tetragonal Cu2AuAsSe4 (space group I-42m, #121) was studied in LDA, where its formation energy per atom equals 0.08 eV/atom. Within PBEsol, Cs2GeClBr5 (space group I4mm) (remark: doubtful) is found to have a ⟨ε∞⟩ of 3.658 and a n_avg (long-wavelength limit, mean over directions) of 1.913. orthorhombic ordered Ta0.5Nb0.5C (space group Pmmn, #59) was studied in rSCAN (remark: doubtful: it includes the strain energy of another functional's geometry), where its formation energy per atom equals -0.73 eV/atom. Within r2SCAN, trigonal InB3P3As (space group P3m1, #156) is found to have a N(E) within ~0.2 eV of EF of 0.179 states/eV per atom. SnC (space group P63mc) was studied in PET-OMat-S (machine-learned potential), where its V/N equals 16.4 Å³ per atom. orthorhombic TiVTaC3 (space group Imm2, #44) was studied in PBEsol, where its crystal density equals 8.823 g/cm³, its mean nearest-neighbor separation equals 2.122 Å, its length of lattice vector a equals 3.039 Å, its cell parameter along the b axis equals 4.304 Å, its lattice constant c equals 9.087 Å and its average distance from the V site to its 6 nearest neighbors equals 2.129 Å. Within GFN1-xTB (tight binding), 3R-MoSe2 (space group R3m) (+1.5% uniaxial strain along [11-20], other dimensions held) is found to have a calculated minimum direct energy gap of 1.132 eV. In experiments on unstrained MoSe2 (2H, P63/mmc), the smallest direct gap is 1.69 eV (single crystal, 77 K, A exciton series limit, E perpendicular to c, exciton absorption series). Within HSE06, BaAg2Si2 (space group I4/mmm) (-2% biaxial strain in the (110) plane) (remark: without LO-TO splitting) is found to have an ω_max(Γ) of 393 1/cm. monoclinic Ca2CdIBr5 (space group Cm, #8) (uniaxial strain ε = +1.2% along [010]) was studied in r²SCAN+D3(BJ), where its V/N equals 32.8 Å³ per atom. orthorhombic V5Pt (space group Cmmm, #65) was studied in PBEsol, where its N(E) within ~0.2 eV of EF equals 0.851 states/eV per atom. Within WC, cubic ordered Ga0.75Al0.25N (space group P-43m, #215) is found to have a calculated minimum direct energy gap of 2.429 eV. As measured, Ga0.75Al0.25N (alloy, P63mc) has a band gap of 3.95 eV (film, 106 nm, 300 K, spectroscopic ellipsometry). rhombohedral VFeF6 (space group R-3, #148) (biaxially strained by +2% in the (0001) plane) was studied in PBEsol, where its V/N equals 14.2 Å³ per atom. orthorhombic InAl2As3 (space group Imm2, #44) (biaxially strained by -2.4% in the (001) plane) was studied in r2SCAN, where its minimum optical phonon frequency ω_min at the Γ point (imaginary modes negative) equals 68.03 1/cm, its Tr(κL)/3 at 300 K equals 26.34 W/m-K and its orientation-averaged phonon thermal conductivity at 300 K for isotopically pure material equals 26.39 W/m-K. Within PET-OMat-S (machine-learned potential), Ca4Sn6AlZn (space group P1) is found to have a G_VRH of 13.29 GPa, a modulus of elasticity (Hill average) of 35.96 GPa, a maximum zone-centre vibrational frequency of the computational cell of 224.1 1/cm, a mixing energy relative to Ca2Sn3Al and Ca2Sn3Zn in the Cm structure of -0.440 meV atom⁻¹, a νH of 0.353 and a longitudinal acoustic velocity (polycrystalline average) of 3.436 km s⁻¹. Within r²SCAN+D4, hexagonal ordered GaTe0.5S0.5 (space group P6_3mc, #186) (biaxially strained by +1.6% in the (0001) plane) is found to have a strain energy of 4.160 meV atom⁻¹ and an average in-plane stress (σxx + σyy)/2 (tensile > 0) of 1.683 GPa. Within rVV10, trigonal TaMo3Se7Te (space group P3m1, #156) (at p = 1.5 GPa) (remark: without LO-TO splitting) is found to have an ω_max(Γ) of 322 1/cm. Within LDA, hexagonal CsYS2 (space group P6_3/mmc, #194) is found to have a calculated energy band gap of 2.02 eV. monoclinic Cu2CdGeS3Se (space group Cm, #8) was studied in PET-OMat-S (machine-learned potential), where its formation energy per atom equals -0.40 eV/atom. Within HSE06, tetragonal Mg3Pd2Cu (space group P4/mmm, #123) is found to have a V/N of 15.8 Å³ per atom. Within r2SCAN, monoclinic PbHfO3 (space group C2/m, #12) is found to have a calculated energy band gap of 2.61 eV. In the lab, PbHfO3 (perovskite, Pbam) shows a band gap of 3.4 eV (optical measurement). Within PBEsol, ZnCu7 (space group Fm-3m) is found to have a bulk modulus B of 160 GPa. Within HSE06, orthorhombic TaZr3Ga2 (space group Fmm2, #42) (remark: doubtful: the average over energy may be far from the value at the Fermi level itself, and can even change the other way) is found to have a N(E) within ~0.2 eV of EF of 0.590 states/eV per atom. rock-salt GaN (space group Fm-3m) was studied in PBEsol (remark: without LO-TO splitting), where its ω_max(Γ) equals 247 1/cm. Measurements on GaN (F-43m) find a highest zone-centre phonon of 552 cm⁻¹. Within LDA, monoclinic ordered Ba0.5Sr1.5MgP2 (space group Cm, #8) (remark: doubtful: it includes the strain energy of another functional's geometry) is found to have a formation energy per atom of -1.06 eV/atom. Within mBEEF, CsRb2BiF6 (space group R3) (remark: doubtful) is found to have a hole effective mass mh* harmonically averaged over directions of 3.306 m0. Within PBEsol, trigonal Y3LuO6 (space group P3m1, #156) is found to have a formation energy per atom of -3.59 eV/atom. trigonal KSnAs (space group P3m1, #156) was studied in RPA@r²SCAN, where its formation energy per atom equals -0.46 eV/atom. Within r2SCAN, orthorhombic Nb4Mo3Ir (space group Pmmm, #47) (remark: without LO-TO splitting) is found to have an ω_max(Γ) of 255 1/cm. tetragonal ordered NaIn0.5Al0.5Se2 (space group I-4, #82) was studied in evGW0@PBEsol, where its calculated energy band gap equals 3.34 eV. BaRu2Sn2 (space group I4/mmm) was studied in r²SCAN+rVV10, where its N(E) within ~0.2 eV of EF equals 0.375 states/eV per atom. Within WC, tetragonal AgZn2BO4 (space group I-42m, #121) is found to have a V/N of 10.3 Å³ per atom. tetragonal SrSc2S4 (space group I422, #97) was studied in RS-DDH, where its calculated minimum direct energy gap equals 3.168 eV.